Calculated properties

DFT (LDA) gives lithium orthotitanate (space group Cmcm) (-1% uniaxial strain along [001]) (remark: doubtful) a hole mass (harmonic mean over directions) of 2.304 m_e.

DFT (r2SCAN) gives Ru4Pt2NiAl7 (space group P4mm) (-1.6% uniaxial strain along [110]) a volume of 13.2 Å³ per atom.

DFT-PBEsol gives Co2 Mg1 O3 (space group Cmc2₁) a net magnetic moment of 0.99 μB per atom.

As measured, unstrained AlSb (F-43m) has a smallest direct gap of 2.3 eV. HSE06@PBE gives aluminum antimonide (space group F4̄3m) (+1% biaxial strain in the (111) plane) a calculated smallest direct gap of 1.981 eV.

SevenNet-0+D3(BJ) (machine-learned potential) predicts that As1 Mg1 Na1 (space group P4/nmm) (-2.4% biaxial strain in the (001) plane) has a lowest optical phonon at the zone centre (negative if imaginary) of 106.4 cm⁻¹.

DFT-PBEsol gives titanium monosilicide (space group Cmmm) (+1% biaxial strain in the (100) plane) a longest distance from Si to its first shell of neighbours of 2.823 Å and a strain normal to the (100) plane of -1.026 %.

PET-MAD-S 1.6 (machine-learned potential) predicts that TiSiC2 (space group P3m1) has a formation energy of -0.28 eV per atom.

DFT (LDA) gives ordered GaSe₀.₅S₀.₅ (space group P6̄m2) a volume of 22.2 Å³ per atom.

DFT-PBE gives Sr2TiVTe6 (space group P-3m1) a net magnetic moment of 0.13 μB per atom.

WC predicts that a 2D form of ordered PtS₀.₅Te₀.₅ has a calculated band gap of 0.00 eV.

DFT-PBEsol predicts that Ge1 Ni3 Pt3 Si2 (space group I4̄m2) (-0.75% biaxial strain in the (001) plane) has a density of states within about 0.2 eV of the Fermi level of 0.310 states/eV per atom, an energy relative to the unstrained cell of 1.409 meV/atom and a mean in-plane stress, positive in tension of -2.061 GPa.

hybrid DFT (HSE06) gives MnTe (space group P63/mmc) (at 1 GPa) a net magnetic moment of 0.00 μB per atom.

DFT-PBEsol predicts that Ge1 Hg1 N2 (space group P3m1) has a mean Fermi velocity of 1.724 10⁵ m/s.

SevenNet-l3i5 (machine-learned potential) gives Si5 W3 Zr1 (space group Cm) (remark: without LO-TO splitting) a highest zone-center phonon frequency of 455 cm⁻¹.

PBE0@PBE predicts that B1 Ga1 N1 P1 (space group P3m1) has a calculated smallest direct gap of 1.911 eV.

DFT (r2SCAN) gives Si4C3Ge (space group P-43m) a formation energy of 0.16 eV per atom.

PET-OMat-S (machine-learned potential) gives Al2 Co1 Rh1 (space group P4/mmm) a formation energy of -0.83 eV per atom.

DFT-PBE predicts that As3 Hg4 Rb1 (space group P4/mmm) has a density of 8.365 g/cm³, a mean distance to the nearest neighbour of 2.911 Å and a mean distance from the Rb site to its 16 nearest neighbours of 3.771 Å.

DFT (r2SCAN) gives aluminum tantalate (space group I4̄m2) (-2% biaxial strain in the (001) plane) an energy relative to the unstrained cell of 11.82 meV/atom and a mean in-plane stress, positive in tension of -7.971 GPa.

DFT-PBE predicts that Hf1 Mo1 N2 (space group P6̄m2) has a density of states within about 0.2 eV of the Fermi level of 0.595 states/eV per atom and a mean Fermi velocity of 2.624 10⁵ m/s.

PET-OMat-S (machine-learned potential) predicts that MgCdTe2 (space group R3m) (-1% biaxial strain in the (0001) plane) has a volume of 35.0 Å³ per atom.

SevenNet-l3i5 (machine-learned potential) predicts that Mg1 O4 Sc2 (space group R3m) (at 2.5 GPa) has a volume of 12.3 Å³ per atom.

DFT-PBE predicts that Al2 Cu1 Ni1 (space group P4/mmm) (+1% uniaxial strain along [001]) has a density of states within about 0.2 eV of the Fermi level of 0.228 states/eV per atom, a mean Fermi velocity of 9.162 10⁵ m/s and an energy relative to the unstrained cell of 0.061 meV/atom.

In the lab, Tl3AsSe3 (R3m) at ambient pressure shows a band gap of 1.3 eV. GW (G0W0 from PBE) gives thallium arsenic selenide (space group R3m) (at 2 GPa) a calculated band gap of 0.77 eV.